Computed values

We ran PBE+D3(BJ) on TlInNP [R3m] (at 1.5 GPa) and found that its total DOS at the Fermi energy is 0.191 states/eV per atom.
When InGaNAs [R3m] is calculated with WC, the total DOS at the Fermi energy is 0.116 states/eV per atom.
We ran optB88-vdW on Sr2IrNiO6 [I4/m] (at 4 GPa) and found that its total DOS at the Fermi energy is 0.261 states/eV per atom, its degree of spin polarisation around E_F is 31.64 % and its highest spin magnetic moment among all atomic sites is 1.635 Bohr magnetons.
When Pd3Cd3Sb2 [Pm] (+1% biaxial strain in the (010) plane) is calculated with DFT (PBEsol), the total DOS at the Fermi energy is 0.419 states/eV per atom, the elastic strain energy is 0.922 meV atom⁻¹ and the average in-plane stress (σ_xx + σ_yy)/2 (tensile > 0) is 0.682 GPa.
When ZrPbS [P4/nmm] (at 1.5 GPa) is calculated with DFT (PBE) (remark: doubtful), the total DOS at the Fermi energy is 0.374 states/eV per atom.
When CoPd2Si6 [Immm] (on the lattice of CoNi2Si6) is calculated with LDA (VWN), the total DOS at the Fermi energy is 0.123 states/eV per atom.
When HfTaC2 [R-3m] is calculated with DFT (PBE), the total DOS at the Fermi energy is 0.282 states/eV per atom and the mean Fermi speed is 8.046 10⁵ m/s.
We ran DFT (PBEsol) on NiPt [P-6m2] and found that its total DOS at the Fermi energy is 1.724 states/eV per atom, its degree of spin polarisation around E_F is -75.97 % and its highest spin magnetic moment among all atomic sites is 0.797 Bohr magnetons. In the lab, Ni0.5Pt0.5 (alloy, Fm-3m) shows an ordered moment of 0.28 μB (for Ni, magnetic diffuse neutron scattering).